Simulation summary

Compound	Space group	Case	experiment	Functional	Remark	Atomic volume [Å³/atom]
ordered Ge0.5Sn0.5S0.75Se0.25	No. 8	-	-	HSE06 hybrid DFT	doubtful: it relaxed to a cell whose proportions differ from the given one's by over 8%	24
HfAu4Zn3	No. 123	-	-	N12	-	17
Y4RuCo	No. 97	-	-	HSE06 hybrid DFT	-	24
As2Se3	No. 164	-	As2Se3 (P21/c): volume 25.62 Å³/atom (diffraction)	rev-vdW-DF2	-	24
Ba2SrSiCl2	No. 71	-	-	DFT (PBEsol)	doubtful: it relaxed to a cell whose proportions differ from the given one's by over 8%	33
PdAuAgIn	No. 119	under biaxial strain of -2.4% in the (100) plane	-	TM	-	17
AlB5N6	No. 146	-	-	GFN1-xTB (tight binding)	-	7
Ni2CuIn3	No. 164	-	-	DFT-LDA	-	15
V3CrB8	No. 191	-	-	HSE06 hybrid DFT	-	8
H2HgNCl	No. 51	-	-	rVV10	-	15
Cd5HgS6	No. 156	-	-	DFT (PBEsol)	-	25
HfPt5	Cmmm	-	-	DFT (PBEsol)	-	16